mitrofanovite Pt3Te4: calculated and measured properties

Lattice constant c
- experiment: 35.4 Å (trigonal layered mitrofanovite, single crystal, hexagonal setting, synchrotron X-ray diffraction)
- calculated, r2SCAN+D3(BJ): 35.78 Å
- calculated, DFT (PBE): 36.62 Å
- calculated, PBE+D3(BJ): 34.82 Å
- calculated, r2SCAN+rVV10: 35.96 Å
- calculated, rev-vdW-DF2: 35.8 Å
- calculated, r2SCAN meta-GGA: 36.92 Å
- calculated, rVV10: 37.42 Å

Resistivity at 300 K
- experiment: 26 μΩ cm (trigonal layered mitrofanovite, single crystal, in the basal plane, 295 K, four-point probe)
- calculated, PBEsol+SOC: 17 μΩ cm
- calculated, r2SCAN meta-GGA: 18.89 μΩ cm
- calculated, the Boltzmann equation for a metal (on r2SCAN's electron-phonon coupling, with PBEsol's spin-orbit correction): 23.34 μΩ cm

Volume
- experiment: 23.21 Å³/atom (diffraction)
- calculated, SOGGA: 22.64 Å³/atom
- calculated, optB86b-vdW: 23.81 Å³/atom
- calculated, DFT-LDA: 22.94 Å³/atom
- calculated, r2SCAN meta-GGA: 24.42 Å³/atom
- calculated, MACE-MPA-0 (machine-learned potential): 25.15 Å³/atom
- calculated, rVV10: 24.88 Å³/atom
- calculated, PET-OMAD-S (machine-learned potential): 23.19 Å³/atom
- calculated, DFT (PBE): 24.67 Å³/atom
- calculated, PET-OMat-S (machine-learned potential): 24.84 Å³/atom
- calculated, r2SCAN+D4: 23.8 Å³/atom
- calculated, r2SCAN+rVV10: 23.68 Å³/atom
- calculated, rev-vdW-DF2: 23.88 Å³/atom
- calculated, DFT (PBEsol): 23.14 Å³/atom
- calculated, vdW-DF-cx: 23.3 Å³/atom

Lattice constant a
- experiment: 3.99 Å (trigonal layered mitrofanovite, single crystal, hexagonal setting, synchrotron X-ray diffraction)
- experiment: 3.988 Å (rhombohedral, hexagonal axes)
- calculated, rev-vdW-DF2: 3.95 Å
- calculated, PBE+D3(BJ): 4.002 Å
- calculated, r2SCAN meta-GGA: 4.008 Å
- calculated, r2SCAN+rVV10: 3.997 Å
- calculated, r2SCAN+D3(BJ): 3.993 Å
- calculated, rVV10: 4.016 Å
- calculated, DFT (PBE): 4.045 Å

Band gap
- experiment: 0 eV (trigonal layered mitrofanovite, metallic, no gap)
- calculated, rev-vdW-DF2: 0.00 eV
- calculated, r2SCAN+D4: 0.00 eV
- calculated, rVV10: 0.00 eV
- calculated, OFR2: 0.00 eV
- calculated, DFT (PBEsol): 0.00 eV
- calculated, SOGGA: 0.00 eV
- calculated, DFT (PBE): 0.00 eV
- calculated, HSE06 hybrid DFT: 0.00 eV
- calculated, r2SCAN+rVV10: 0.00 eV
- calculated, r2SCAN meta-GGA: 0.00 eV
- calculated, vdW-DF-C09: 0.00 eV
- calculated, LAK: 0.00 eV
- calculated, HSE12s: 0.00 eV
- calculated, DFT-LDA: 0.00 eV